First-principles data

According to r2SCAN+U, at 300 K with vibrations, NiAsO3 (P-31m) has a mean atomic volume at T = 300 K including lattice vibrations from r2SCAN with a Hubbard U correction of 12.69 Å3/atom. According to r2SCAN+U, at 300 K with vibrations, NaO3 (Imm2) has a mean atomic volume at T = 300 K including lattice vibrations from r2SCAN with a Hubbard U correction of 13.53 Å3/atom. When it is measured, the volume is 13.33 Å³/atom (diffraction). At the r2SCAN+U, at 300 K with vibrations level, BaTm2NiO5 (Immm) shows a mean atomic volume at T = 300 K including lattice vibrations from r2SCAN with a Hubbard U correction of 13.39 Å3/atom. Experimentally, it has a volume of 13.41 Å³/atom (diffraction). At the r2SCAN+U, at 300 K with vibrations level, BaNd2NiO5 (Immm) shows a mean atomic volume at T = 300 K including lattice vibrations from r2SCAN with a Hubbard U correction of 15.09 Å3/atom. When it is measured, the volume is 14.70 Å³/atom (diffraction). According to r2SCAN+U, at 300 K with vibrations, CuV6O15 (P1) has a mean atomic volume at T = 300 K including lattice vibrations from r2SCAN with a Hubbard U correction of 12.01 Å3/atom. According to r2SCAN+U, at 300 K with vibrations, Mg7NiO8 (P4/mmm) has a mean atomic volume at T = 300 K including lattice vibrations from r2SCAN with a Hubbard U correction of 9.42 Å3/atom. According to r2SCAN+U, at 300 K with vibrations, α-Cu(IO3)2 has a mean atomic volume at T = 300 K including lattice vibrations from r2SCAN with a Hubbard U correction of 15.03 Å3/atom. According to r2SCAN+U, at 300 K with vibrations, perovskite CaCrO3 has a mean atomic volume at T = 300 K including lattice vibrations from r2SCAN with a Hubbard U correction of 10.62 Å3/atom. At the r2SCAN+U, at 300 K with vibrations level, Bi2FeGaO6 (P1) shows a mean atomic volume at T = 300 K including lattice vibrations from r2SCAN with a Hubbard U correction of 13.42 Å3/atom. According to r2SCAN+U+rVV10, at 300 K with vibrations, MnBr2 (P-3m1) has a mean atomic volume at T = 300 K including lattice vibrations from r2SCAN with a Hubbard U correction of 27.45 Å3/atom. According to r2SCAN+U, at 300 K with vibrations, MgGaTi(PO4)3 (R3c) has a mean atomic volume at T = 300 K including lattice vibrations from r2SCAN with a Hubbard U correction of 11.93 Å3/atom. According to r2SCAN+U, at 300 K with vibrations, Sr10Fe10O29 (Pmmm) has a mean atomic volume at T = 300 K including lattice vibrations from r2SCAN with a Hubbard U correction of 11.93 Å3/atom. According to r2SCAN+U, at 300 K with vibrations, Li11Mn13O32 (C2/m) has a mean atomic volume at T = 300 K including lattice vibrations from r2SCAN with a Hubbard U correction of 9.74 Å3/atom. At the r2SCAN+U, at 300 K with vibrations level, murdochite-type Ni6MnO8 (Fm-3m) shows a mean atomic volume at T = 300 K including lattice vibrations from r2SCAN with a Hubbard U correction of 9.77 Å3/atom. Experimentally, it has a volume of 9.60 Å³/atom (diffraction). At the r2SCAN+U, at 300 K with vibrations level, delafossite CuFeO2 (R-3m) shows a mean atomic volume at T = 300 K including lattice vibrations from r2SCAN with a Hubbard U correction of 11.57 Å3/atom. Experimentally, it has a volume of 11.41 Å³/atom (diffraction). According to r2SCAN+U, at 300 K with vibrations, zircon-type HoCrO4 has a mean atomic volume at T = 300 K including lattice vibrations from r2SCAN with a Hubbard U correction of 13.04 Å3/atom. Measurements on it find a volume of 13.21 Å³/atom (diffraction). At the r2SCAN+U, at 300 K with vibrations level, CaCu3O4 (Pm-3n) shows a mean atomic volume at T = 300 K including lattice vibrations from r2SCAN with a Hubbard U correction of 10.85 Å3/atom. At the r2SCAN+U, at 300 K with vibrations level, NiTiF6 (R-3) shows a mean atomic volume at T = 300 K including lattice vibrations from r2SCAN with a Hubbard U correction of 13.04 Å3/atom.